Calculated properties

HgPdSr2 (Fm-3m) by r2SCAN+rVV10 → heat of formation -0.51 eV/atom
MnCo (Pm-3m) by r2SCAN+rVV10 → heat of formation -0.13 eV/atom
Bi4Ru6O19 (R3), no spin by r2SCAN → heat of formation -1.13 eV/atom
PbRhMg5 (P4/mmm) by r2SCAN → heat of formation -0.25 eV/atom
MoTa (Cmmm) by r2SCAN → heat of formation -0.11 eV/atom
CdSrF4 (I4_1/a) by r2SCAN → heat of formation -3.35 eV/atom
ZnNiBa2 (Amm2) by r2SCAN+rVV10 → heat of formation -0.03 eV/atom
WBi2O6 (Pca2_1) by r2SCANh → heat of formation -1.80 eV/atom; vs experiment: formation enthalpy = -1441 kJ/mol (oxide-melt solution calorimetry)
Tl2Pd3Sb (Cmcm) by r2SCAN → heat of formation -0.29 eV/atom
ReHfSi (P-62m) by r2SCAN → heat of formation -0.84 eV/atom
TaSc2C2 (P-3m1) by r2SCAN → heat of formation -0.77 eV/atom
NiCuGeO4 (Imma) by r2SCAN+U → heat of formation -1.39 eV/atom